crystal; symmetry; theory; remark; result; measured
orthorhombic LaBiS3; Pnma; r²SCAN; without LO-TO splitting; highest phonon wavenumber at q = 0 (without LO–TO splitting) 313 cm-1; -
tetragonal Ag4CuI4Br; I-4; r²SCAN; -; calculated energy gap 1.47 eV; -
tetragonal LiPdPtCu; P4/nmm; r²SCAN; -; V/N 13.1 Å3/atom; -
RbPt2Be2; I4/mmm; r²SCAN; -; "ρ_calc 8.43 g/cm3; energy relative to competing phases 390 meV atom⁻¹; cohesive energy 4.16 eV atom⁻¹; electronic DOS g(EF) 0.41 per eV per atom"; -
orthorhombic KGe; Cmcm; r²SCAN; -; "ρ_calc 2.81 g/cm3; cohesive energy 2.55 eV atom⁻¹; electronic DOS g(EF) 0.398 per eV per atom"; KGe (cubic, P-43n): density = 2.78 g/cm³
Ti3SiC2; P63/mmc; r²SCAN; -; "ρ_calc 4.51 g/cm3; energy relative to competing phases -9 meV atom⁻¹; cohesive energy 6.59 eV atom⁻¹; electronic DOS g(EF) 0.36 per eV per atom"; density = 4.4 g/cm³
YB6; P4/mmm; r²SCAN; -; "energy relative to competing phases 14 meV atom⁻¹; electronic DOS g(EF) 0.11 per eV per atom"; -
PbO; P21/c; DD-r2SCANH with spin-orbit coupling; -; DD-r²SCANH direct–fundamental gap difference Eg,dir − Eg 0.14 eV; -
vacancy-ordered double perovskite Rb2PdCl6; Fm-3m; HSE; -; calculated minimum direct band gap 2.29 eV; -
KTlSn2O3; Cm; r²SCAN; -; "ρ_calc 5.73 g/cm3; cohesive energy 3.89 eV atom⁻¹"; -
Li2O2; P-6m2; HSE; -; V/N 8.2 Å3/atom; Li2O2 (P63/mmc): volume = 8.47 Å³/atom (diffraction)
CuZr2Se4; Fd-3m; r²SCAN; -; formation energy per atom -1.30 eV atom⁻¹; -
hexagonal TlBH4; P6_3mc; r²SCAN; -; "ρ_calc 4.65 g/cm3; energy relative to competing phases 16 meV atom⁻¹; cohesive energy 3.01 eV atom⁻¹"; -
anti-litharge CuI; -; optB86b-vdW; -; net spin moment 0.00 μB/atom; -
hexagonal NiRhP; P-62m; r²SCAN; -; V/N 11.8 Å3/atom; -
L21 ScNi2Ga; -; phonons alone in PBEsol, at 300 K; -; electron MFP at 300 K 5.1 nm; -
tetragonal CaMgPb2; P4/mmm; GGA-PBEsol; -; net spin moment 0.00 μB/atom; -
monoclinic Cu3Al3Ge8Se14; C2; r²SCAN; -; calculated energy gap 1.17 eV; -
K3TaSe2S2; Fmm2; r2SCAN+rVV10; -; formation energy per atom -1.39 eV atom⁻¹; -
tetragonal LaNiPb; I4_1md; r²SCAN; -; net spin moment 0.00 μB/atom; -
LiCaMgSiN3; C2/m; HSE; -; calculated energy gap 4.19 eV; LiCaMgSiN3 (C2/m): band gap = 4.6 eV (powder, doped, UV/vis reflectance edge)
beta-LaSc3(BO3)4; R32; HSE; -; calculated minimum direct band gap 6.48 eV; -
Ca2ScAsO6; R-3; G₀W₀@r2SCAN (with r2SCAN's spin-orbit coupling added); -; "calculated spin-orbit-corrected G0W0 minimum direct gap 6.44 eV; calculated difference between the direct and fundamental band gaps (G0W0+SOC) 0.00 eV"; -
monoclinic NaCa3SbO6; C2/c; r²SCAN; -; "ρ_calc 4.06 g/cm3; energy relative to competing phases 65 meV atom⁻¹; cohesive energy 4.99 eV atom⁻¹"; -
rhombohedral CsAuF6; R-3; r2SCAN+rVV10; -; V/N 16.8 Å3/atom; -
cubic AsTe; Fm-3m; GGA-PBEsol; -; "clean-limit coherence length 156 nm; product λ⟨ω²⟩ of EPC constant and mean square phonon frequency 139 meV²; relative width of the superconducting gap distribution on the Fermi surface 39 %; defect-free London length λL 24 nm; electron-phonon-coupling-weighted log-average phonon energy 11.3 meV"; -
rhombohedral Rb2K2MgP2; R-3m; r2SCAN+rVV10; -; V/N 38.2 Å3/atom; -
triclinic Si10O19; P1; r²SCAN; -; me* 0.85 mₑ; -
monoclinic Sr3UO6; P2_1/c; r²SCAN; -; "ρ_calc 6.13 g/cm3; energy relative to competing phases 6 meV atom⁻¹; cohesive energy 6.14 eV atom⁻¹"; -
rhombohedral Mg2InB3; R-3m; r²SCAN; -; "ρ_calc 4.18 g/cm3; energy relative to competing phases 32 meV atom⁻¹; cohesive energy 4.19 eV atom⁻¹; electronic DOS g(EF) 0.31 per eV per atom"; -
orthorhombic LiSrN; Pnma; r²SCAN; -; ε_elec from r2SCAN 5.74; -
tetragonal Lu2AuN2; I4/mmm; r²SCAN; -; formation energy per atom -1.43 eV atom⁻¹; -